PBEsol gives CsSb2Zn2 [I4/mmm] a phonon-limited resistivity at 300 K along the best direction of 27.68 μΩ cm, a ratio of the highest to the lowest resistivity by direction of 58.31, a phonon-limited resistivity at 77 K by Ziman's formula of 9.57 μΩ cm, a rise of the phonon-limited resistivity with temperature at 300 K of 0.339 % per K, a Drude lifetime of the electrons at 300 K of 7.8 fs and a plasma energy in PBEsol of 3.91 eV.
r²SCAN predicts that Co2P2Rb [I4/mmm] has a phonon-limited resistivity at 300 K along the best direction of 12.49 μΩ cm, a ratio of the highest to the lowest resistivity by direction of 19.64, a phonon-limited resistivity at 77 K by Ziman's formula in r2SCAN of 1.87 μΩ cm, a rise of the phonon-limited resistivity with temperature at 300 K in r2SCAN of 0.401 % per K, a Drude lifetime of the electrons at 300 K in r2SCAN of 25.4 fs and a plasma energy in r2SCAN of 3.25 eV.
As measured, RhSi (P213) has a plasma energy of 1.39 eV (Drude fit to the optical conductivity from reflectivity). PBEsol gives RhSi [Pnma] a phonon-limited resistivity at 300 K along the best direction of 29.12 μΩ cm, a ratio of the highest to the lowest resistivity by direction of 9.02, a phonon-limited resistivity at 77 K by Ziman's formula of 9.69 μΩ cm, a rise of the phonon-limited resistivity with temperature at 300 K of 0.37 % per K, a Drude lifetime of the electrons at 300 K of 15.4 fs and a plasma energy in PBEsol of 2.36 eV.
PBEsol gives HTa [Cccm] a phonon-limited resistivity at 300 K along the best direction of 8.18 μΩ cm, a ratio of the highest to the lowest resistivity by direction of 1.31, a phonon-limited resistivity at 77 K by Ziman's formula of 1.50 μΩ cm, a rise of the phonon-limited resistivity with temperature at 300 K of 0.37 % per K, a Drude lifetime of the electrons at 300 K of 15.8 fs and a plasma energy in PBEsol of 5.88 eV.
r²SCAN gives Ti2AlC MAX phase [P63/mmc] a phonon-limited resistivity at 300 K along the best direction of 8.45 μΩ cm.
PBEsol gives Rh2Tc [P63/mmc] a phonon-limited resistivity at 300 K along the best direction of 7.88 μΩ cm, a ratio of the highest to the lowest resistivity by direction of 3.28, a phonon-limited resistivity at 77 K by Ziman's formula of 1.20 μΩ cm, a rise of the phonon-limited resistivity with temperature at 300 K of 0.376 % per K, a Drude lifetime of the electrons at 300 K of 8.7 fs and a plasma energy in PBEsol of 7.39 eV.
r²SCAN gives Ga2Y [P6/mmm] a phonon-limited resistivity at 300 K along the best direction of 23.10 μΩ cm, a ratio of the highest to the lowest resistivity by direction of 2.00, a phonon-limited resistivity at 77 K by Ziman's formula in r2SCAN of 5.55 μΩ cm, a rise of the phonon-limited resistivity with temperature at 300 K in r2SCAN of 0.348 % per K, a Drude lifetime of the electrons at 300 K in r2SCAN of 7.7 fs and a plasma energy in r2SCAN of 4.78 eV.
PBEsol gives MoSi2-type PdTi2 [I4/mmm] a phonon-limited resistivity at 300 K along the best direction of 13.92 μΩ cm, a ratio of the highest to the lowest resistivity by direction of 1.30, a phonon-limited resistivity at 77 K by Ziman's formula of 2.31 μΩ cm, a rise of the phonon-limited resistivity with temperature at 300 K of 0.37 % per K, a Drude lifetime of the electrons at 300 K of 15.6 fs and a plasma energy in PBEsol of 4.56 eV.